Simulation summary

Task: estimate the r²SCAN result for Nb2SiC [P63/mmc].
Answer: resistivity from phonons at 300 K (in the basal plane) 24.85 μΩ cm, resistivity from phonons at 300 K (along c) 12.52 μΩ cm, electron-phonon coupling constant λ 0.362 and electrons' mean free path at 300 K 9.114 nm

Task: estimate the PBEsol result for Sr₃GeO₅ [P-43m, cubic] (at 15 GPa).
Answer: lowest optical phonon at the zone centre (negative if imaginary) 12.78 cm⁻¹

Task: estimate the PET-MAD-S 1.6 (machine-learned potential) result for LiYTe₂ [R-3m, rhombohedral].
Answer: bulk modulus 33 GPa

Q: What does rev-vdW-DF2 give for HfZr₂In₉ [Fmmm, orthorhombic] (remark: doubtful: it includes the strain energy of another functional's geometry)?
A: The energy of mixing from ZrIn3 and HfIn3 in the I4/mmm structure is -0.328 meV/atom.

Q: What does r²SCAN give for palmierite-type Ba₃V₂O₈ (+0.75% [1-100] uniaxial strain)?
A: The energy relative to the unstrained cell is 0.220 meV/atom and the uniaxial stress, positive in tension is 0.594 GPa.

Q: What does PBEsol give for ZnPtSn [F-43m, cubic] (remark: without LO-TO splitting)?
A: The highest zone-center phonon frequency is 165 cm⁻¹.

Q: What does PBEsol give for HfTi₂PtAu₂Al₃ [Amm2, orthorhombic]?
A: The bulk modulus is 154 GPa.

Task: estimate the SCAN result for ScRhZn₂Cd₂ [Imm2, orthorhombic] (remark: doubtful: it includes the strain energy of another functional's geometry).
Answer: energy of mixing from ScRhZn4 and ScRhCd4 in the F-43m structure 53.87 meV/atom

Task: estimate the HSE06 result for Ra2LaRuO6 [Fm-3m] (remark: not the ground state).
Answer: density 8.185 g/cm³, mean distance to the nearest neighbour 2.212 Å, lattice constant a 8.615 Å and mean distance from the Ru site to its 6 nearest neighbours 1.951 Å

Task: estimate the r²SCAN result for rock-salt ScS (-0.75% [001] uniaxial strain).
Answer: density of states within about 0.2 eV of the Fermi level 0.511 states/eV per atom, mean Fermi velocity 7.535 10⁵ m/s, energy relative to the unstrained cell 0.831 meV/atom and uniaxial stress, positive in tension -2.027 GPa

Q: What does r²SCAN give for NbV3Ni8 [Immm] (remark: without LO-TO splitting)?
A: The highest zone-center phonon frequency is 288 cm⁻¹.

Task: estimate the PET-OMAD-S+D3(BJ) (machine-learned potential) result for HgAlSbTe [R3m, rhombohedral].
Answer: shear modulus (Hill average) 17.38 GPa, Young's modulus (Hill average) 46.74 GPa, elastic constant C11 75.26 GPa, elastic constant C12 35.88 GPa, elastic constant C13 35.26 GPa and elastic constant C33 90.70 GPa

Q: What does EAM (force field) give for WPt₅ [P-62m, hexagonal] (at 1.5 GPa)?
A: The lowest optical phonon at the zone centre (negative if imaginary) is 54.48 cm⁻¹.

Task: estimate the TM result for CdSn3Se4 [P4/mmm] (remark: doubtful: it includes the strain energy of another functional's geometry).
Answer: formation energy -0.45 eV per atom

Q: What does PBEsol give for Cd₃Sc₃As₃Se₂S [Cm, monoclinic] (remark: doubtful: it relaxed to a cell whose proportions differ from the given one's by over 8%)?
A: The static dielectric constant is 12.4.

Task: estimate the TPSS result for SrMg₂N₂ [P-3m1, trigonal] (+2% biaxial (0001) strain at constant perpendicular cell length).
Answer: theoretical band gap 1.72 eV

Q: What does SCAN+rVV10 give for GaAlB2Sb4 [Cm]?
A: The theoretical band gap is 0.23 eV.

Q: What does PBEsol+SOC give for Ba₂CaRuSe₆ [I4/m, tetragonal]?
A: The net magnetic moment is 0.02 μB per atom.

Task: estimate the r²SCAN result for ScCuSSe [C2/m, monoclinic].
Answer: formation energy -1.41 eV per atom

Q: What does r²SCAN give for Hg2MgTe3 [Imm2]?
A: The density is 6.411 g/cm³, the mean distance to the nearest neighbour is 2.812 Å, the lattice constant a is 4.640 Å, the lattice constant b is 13.86 Å, the lattice constant c is 6.514 Å and the mean distance from the Mg site to its 4 nearest neighbours is 2.798 Å.

Task: estimate the PBEsol result for Ga₅NP₃As [Imm2, orthorhombic].
Answer: mean electron effective mass 0.07 electron masses

Q: What does r²SCAN give for Sr3ZnN2O [P4/mmm]?
A: The volume is 18.5 Å³ per atom.

Task: estimate the r²SCAN result for BaCo₂F₆ [P-31m, trigonal] (+0.8% [11-20] uniaxial strain).
Answer: lowest optical phonon at the zone centre (negative if imaginary) 70.57 cm⁻¹

In experiments on WO3 (P21/c), the smallest direct gap is 3.5 eV (direct optical gap, photoelectrochemical).
Task: estimate the optB86b-vdW result for γ-WO₃ (remark: doubtful: the cell's symmetry or starting geometry may have kept it from a lower structure).
Answer: theoretical smallest direct gap 1.675 eV

Q: What does optB88-vdW+U give for Fr₂MnI₂Cl₄ [I4/mmm, tetragonal] (+1% biaxial (001) strain at constant perpendicular cell length)?
A: The net magnetic moment is 0.34 μB per atom.

Task: estimate the PBEsol+DMFT result for MoFe₄ [Fmmm, orthorhombic].
Answer: theoretical band gap 0.00 eV

In the lab, NbPt3 (P21/m) shows a volume of 15.35 Å³/atom (diffraction).
Task: estimate the AM05 result for NbPt3 [Pm-3m].
Answer: volume 15.4 Å³ per atom

Task: estimate the evGW@r2SCAN result for Li2PbGeSe2S2 [Fmm2] (remark: doubtful: the result may have an error that comes from the set-up or the analysis).
Answer: theoretical band gap 2.60 eV

Task: estimate the PBEsol result for La₂Pd₂SnAs [P-6m2, hexagonal] (remark: without LO-TO splitting).
Answer: highest zone-center phonon frequency 220 cm⁻¹

Measurements on Fe2B (I4/mcm) find a saturation moment per atom of 1.28 μB (Al2Cu type, bulk magnetic measurements).
Task: estimate the r2SCAN+rVV10 result for CuAl2-type Fe₂B.
Answer: net magnetic moment 1.54 μB per atom

Q: What does HSE06 give for SrAsPN₄ [Cc, monoclinic]?
A: The theoretical band gap is 4.33 eV.

Q: What does PET-OMat-S+D3(BJ) (machine-learned potential) give for Ga3AlN2P2 [Cm]?
A: The elastic Debye temperature is 506.4 K.